Computed values

At the revTPSS level, Ni3GaGe2Si3 (Imm2) shows an average volume per atom of 13.9 Å^3/atom.
At the r2SCAN+rVV10 level, In2Ti4O9 (P-1) shows an average volume per atom of 13.6 Å^3/atom.
According to r²SCAN, ReGaSi (P4/nmm) has an average volume per atom of 13.6 Å^3/atom.
At the r²SCAN level, Mn2CrMo2O12 (Pbcn) shows an average volume per atom of 15.4 Å^3/atom.
At the r2SCAN+rVV10 level, Sb2TeSe2 (R-3m) shows an average volume per atom of 29.0 Å^3/atom. In the lab, Sb2TeSe2 (R3m) shows a volume of 28.79 Å³/atom (diffraction).
According to r2SCAN+rVV10, CsZnScS3 (Cmcm) has an average volume per atom of 24.6 Å^3/atom.
At the r2SCAN+rVV10 level, CsKAgSeBr (Cmc21) shows an average volume per atom of 33.6 Å^3/atom.
At the r²SCAN level, Th3Si4 (Immm) shows an average volume per atom of 22.6 Å^3/atom.
According to r²SCAN, Zr12N16H (P1) (no spin) has an average volume per atom of 11.0 Å^3/atom.
According to r²SCAN, CsKAuTeCl (Cmc21) has an average volume per atom of 35.8 Å^3/atom.
According to HSE06, Cu2InGaO4 (P-3m1) has an average volume per atom of 12.3 Å^3/atom.
At the PBEsol level, Hf3N4 (C2/m) shows an average volume per atom of 12.9 Å^3/atom. In experiments on Hf3N4 (I-43d), the volume is 10.75 Å³/atom (diffraction).
According to r²SCAN, HgZn3Si4As8 (P2221) has an average volume per atom of 22.1 Å^3/atom.
According to r²SCAN, LaAuSn (F-43m) has an average volume per atom of 28.2 Å^3/atom.
At the rev-vdW-DF2 level, Tl2SrO2 (P63/mmc) shows an average volume per atom of 20.9 Å^3/atom.
According to r²SCAN, Cu9Al (Pbcm) has an average volume per atom of 11.8 Å^3/atom.
At the r2SCAN+rVV10 level, K3As2 (P21) shows an average volume per atom of 37.7 Å^3/atom.
At the r²SCAN level, Ni3Pt2Te (P4/nmm) shows an average volume per atom of 16.2 Å^3/atom.
At the r²SCAN level, Sc2AsSe (R-3m) shows an average volume per atom of 20.5 Å^3/atom.
At the r²SCAN level, NaSr3SiS3 (I-43m) shows an average volume per atom of 26.9 Å^3/atom.
At the r²SCAN level, ScAlGe3O9 (P-1) shows an average volume per atom of 9.8 Å^3/atom.
At the r²SCAN level, In2SnB6O12 (R-3) shows an average volume per atom of 12.2 Å^3/atom.
At the r2SCANh level, CaSn2Ru(SO4)6 (R3) shows an average volume per atom of 14.6 Å^3/atom.
At the r2SCAN+U level, Mg5Cr7O16 (C2221) shows an average volume per atom of 10.4 Å^3/atom.
At the HSE06 level, eskolaite (chromium(III) oxide) shows an average volume per atom of 9.6 Å^3/atom. Measurements on Cr2O3 (R-3c) find a volume of 9.65 Å³/atom (diffraction).
At the r²SCAN level, K2La2Ti3O10 (I4/mmm) shows an average volume per atom of 13.2 Å^3/atom.
According to r2SCAN+rVV10, NbVO5 (P4/n) (nonmagnetic calculation) has an average volume per atom of 12.9 Å^3/atom.
At the r2SCAN+rVV10 level, Ba4Hf3O8(O2)2 (C2/m) shows an average volume per atom of 14.9 Å^3/atom.
According to r²SCAN, ZrTa2Ga2C2 (P63/mmc) has an average volume per atom of 14.9 Å^3/atom.
According to r²SCAN, BaPdCl6 (R-3) has an average volume per atom of 25.1 Å^3/atom.
According to PBEsol, LaCoAl2 (Cmcm) has an average volume per atom of 18.3 Å^3/atom.
According to HSE06, K8OSe3 (Pm-3m) has an average volume per atom of 33.6 Å^3/atom.